{"compound": "orthorhombic Fe4Co4Pt", "space_group": "Imm2, #44", "method": "PBEsol", "volume [Å³/atom]": 11.4}
{"compound": "monoclinic K2BaThS4", "space_group": "P2/m, #10", "system": "neutral krypton interstitial defect, 32-atom supercell, referenced to the pure elements", "method": "PET-OMat-S+D3(BJ) (machine-learned potential)", "formation energy [eV]": 1.79}
{"compound": "FeB-type HfSi", "space_group": "Pnma, #62", "method": "r2SCAN", "density of states within about 0.4 eV of the Fermi level [states/eV per atom]": 0.254}
{"compound": "monoclinic ordered TiS0.5Te1.5", "space_group": "Pm, #6", "method": "r²SCAN+D3(BJ)", "density of states within about 0.4 eV of the Fermi level [states/eV per atom]": 0.418}
{"compound": "trigonal Cd2ZnSSe2", "space_group": "P3m1, #156", "system": "(11-20)-oriented surface, d_slab = 10.3 Å", "method": "PBEsol", "electron affinity [eV]": 4.29}
{"compound": "trigonal VHfTaC3", "space_group": "P3m1, #156", "system": "neutral hafnium vacancy, supercell of 24 atoms", "method": "PBEsol", "density of states within about 0.4 eV of the Fermi level [states/eV per atom]": 0.349}
{"compound": "monoclinic Sc2Mo2C3", "space_group": "C2/m, #12", "system": "(0 0 1)-oriented surface, d_slab = 5.2 Å", "method": "PBEsol", "work function [eV]": 4.29}
{"compound": "cubic Mg2Si", "system": "(3 1 1)-oriented surface, d_slab = 22.9 Å", "method": "r2SCAN", "ionization potential [eV]": 3.83}
{"compound": "Sc6BiO12", "space_group": "R-3", "system": "(10-11) surface, 11.9 Å film", "method": "HSE06", "work function [eV]": 7.04}
{"compound": "trigonal Ru2Co4Cu", "space_group": "P3m1, #156", "method": "PET-OMat-S (machine-learned potential)", "bulk modulus [GPa]": 198}
{"compound": "tetragonal NiCu8", "space_group": "I4/mmm, #139", "system": "(0 0 1)-oriented surface, d_slab = 3.6 Å", "method": "AM05", "work function [eV]": 4.54}
{"compound": "orthorhombic BaYb2NiO5", "space_group": "Immm, #71", "system": "(1 0 0)-oriented surface, d_slab = 7.4 Å", "method": "optPBE-vdW", "remark": "doubtful: it includes the strain energy of another functional's geometry", "surface energy [J/m2]": 1.22}
{"compound": "tetragonal Zr6PdIn", "space_group": "I4/mmm, #139", "method": "r2SCAN", "volume [Å³/atom]": 21.8}
{"compound": "InGa4Bi", "system": "film, in (11-20) orientation,, thickness of about 7 Å, with substitution of the outermost Ga by Ge", "method": "PBEsol", "density of states within about 0.2 eV of the Fermi level [states/eV per atom]": 0.523}
{"compound": "monoclinic Sc8Ru2Al", "space_group": "Cm, #8", "system": "yttrium-for-scandium substitution (5-fold site), 1 in every 24 substituted", "method": "PBEsol", "substitution energy [eV]": 0.12}
{"compound": "tetragonal TiNb", "space_group": "P4/nmm, #129", "method": "PBEsol", "density of states within about 0.2 eV of the Fermi level [states/eV per atom]": 1.675, "mean Fermi velocity [10⁵ m/s]": 3.274}
{"compound": "cubic CoPtSi", "space_group": "F-43m, #216", "system": "(1 1 0)-oriented surface, d_slab = 3.9 Å", "method": "r2SCAN", "magnetic moment [μB/atom]": 0.47}
{"compound": "orthorhombic NbVN2", "space_group": "Imm2, #44", "system": "(1 0 0)-oriented surface, d_slab = 4.3 Å", "method": "MACE-MPA-0 (machine-learned potential)", "surface energy [J/m2]": 1.95}
{"compound": "VPd3", "system": "film, in (111) orientation,, thickness of about 11 Å, with substitution of the outermost Pd by Zn", "method": "PBEsol", "mean distance to the nearest neighbour [Å]": 2.651, "height between the outermost atoms [Å]": 8.911, "distance from a replaced site to the nearest atom of the rest of the film [Å]": 2.703}
{"compound": "Hf2VN3", "space_group": "P-3m1", "system": "neutral N vacancy (next to 6 Hf), 24-atom cell, from the pure elements", "method": "PBEsol", "remark": "doubtful", "formation energy [eV]": 3.41}
{"compound": "CdTe", "system": "iron-for-cadmium substitution, 1 in every 16 substituted", "method": "r2SCAN", "substitution energy [eV]": 1.49}
{"compound": "orthorhombic CdSnO3", "system": "(1 0 0)-oriented surface, d_slab = 11.2 Å", "method": "r²SCAN+rVV10", "calculated smallest direct gap [eV]": 1.485, "lab value": "bulk CdSnO3 (Pnma): band gap = 3.0 eV (powder)"}
{"compound": "monoclinic Rb2LaBiS4", "space_group": "P2/m, #10", "method": "HSE06", "lattice constant a [Å]": 7.324, "lattice constant b [Å]": 4.235, "lattice constant c [Å]": 8.055}
{"compound": "tetragonal HfCoSi", "space_group": "P4/nmm, #129", "system": "nickel-for-cobalt substitution, 1 in every 8 substituted", "method": "HSE06", "remark": "doubtful: it includes the strain energy of another functional's geometry", "substitution energy [eV]": -0.40}
{"compound": "Cd3Hg3S5Se", "space_group": "P1", "system": "Al substituting for Hg (site 1 of 3), 1 in 9", "method": "vdW-DF-cx", "remark": "doubtful: it includes the strain energy of another functional's geometry", "substitution energy [eV]": -1.43}
{"compound": "tetragonal BaLaAu4", "space_group": "I-4m2, #119", "system": "(1 0 0)-oriented surface, d_slab = 4.2 Å", "method": "HISS", "work function [eV]": 3.30}
{"compound": "trigonal Li2Nb2Se3S", "space_group": "P3m1, #156", "method": "HISS", "calculated band gap [eV]": 1.13}
{"compound": "BaNiSb", "space_group": "P213", "system": "(110) surface, 9.7 Å film", "method": "r2SCAN", "work function [eV]": 2.36}
{"compound": "monoclinic NpNi2", "space_group": "C2/m, #12", "system": "zirconium-for-neptunium substitution, 1 in every 12 substituted", "method": "LDA", "remark": "doubtful: it includes the strain energy of another functional's geometry", "substitution energy [eV]": -1.28}
{"compound": "tetragonal TiAg3Zn12", "space_group": "P4/mmm, #123", "system": "cadmium-for-silver substitution (site 1 of 2), 1 in every 6 substituted", "method": "HSE06", "substitution energy [eV]": 0.54}
{"compound": "monoclinic Ti2PdPt", "space_group": "C2/m, #12", "method": "EAM (force field)", "volume [Å³/atom]": 16.4}
{"compound": "triclinic ordered Ni5Si0.5Ge0.5", "space_group": "P-1, #2", "method": "PBEsol", "density of states within about 0.4 eV of the Fermi level [states/eV per atom]": 1.343, "spin polarisation near the Fermi level [%]": -7.24, "largest spin moment on one atom [μB]": 0.101, "energy of mixing from Ni5Si and Ni5Ge in the C2/m structure [meV/atom]": 1.059}